ZnCdSn6Te8 (I4/mmm) by DFT-PBEsol (remark: doubtful: the cell and its end members may not have kept one structure) -> energy of mixing from CdSn3Te4 and ZnSn3Te4 in the P4/mmm structure -0.246 meV/atom
SnSi<sub>7</sub>Ge<sub>8</sub> (P-4m2), Pb replacing Si (PbSi) (site 3 of 4), substitution level 1/14 by DFT (LDA) (remark: doubtful: it includes the strain energy of another functional's geometry) -> substitution energy 0.72 eV
Ba<sub>2</sub>PtAs<sub>2</sub> (C2/m), (0 1 0)-oriented surface, film 8.5 angstroms in thickness by DFT-PBEsol -> work function 2.98 eV
gamma-indium(II) selenide, 2D sheet, 2 monolayers by HSE06@PBE -> electron affinity 4.31 eV [experiment: InSe (layered, R3m): electron affinity 4.45 eV (few layers)]
CuFe<sub>2</sub>S<sub>3</sub> (Pnma), (0 1 0)-oriented surface, film 14.4 angstroms in thickness by DFT-PBEsol (remark: doubtful: this method may have relaxed the cell to another structure than the given one) -> density of states within about 0.2 eV of the Fermi level 0.724 states/eV per atom
MgGaAlO<sub>4</sub> (C2/m), Sn replacing Ga (SnGa), substitution level 1/6 by revPBE0 (remark: doubtful: the moment doesn't fit the electron count, so bands are partly filled on this k-mesh) -> calculated widest gap near the Fermi level 3.723 eV, calculated gap between filled and empty levels 0.000 eV, net spin moment of the cell 0.750 μB, largest spin moment on one atom 0.169 μB
BaSrGa2Al2 (P4mm), neutral Ga vacancy (site 1 of 2), 24-atom cell, from the pure elements by PET-OMat-S (machine-learned potential) -> formation energy 1.74 eV
InGaSb<sub>2</sub> (R3m), Ge replacing In (GeIn) (site 2 of 2), substitution level 1/8 by DFT (r2SCAN) -> substitution energy 1.16 eV